How well do first-principles methods describe LaBiOSeS (P4/nmm)?

Band gap
- calculated, r2SCAN: 0.92 eV
- calculated, HSE06 with spin-orbit coupling: 0.42 eV
- calculated, r²SCAN+rVV10: 0.83 eV
- calculated, HSE06: 1.06 eV
- calculated, vdW-DF3-opt2: 0.46 eV
- measured: 0.5 eV (polycrystal, diffuse reflectance)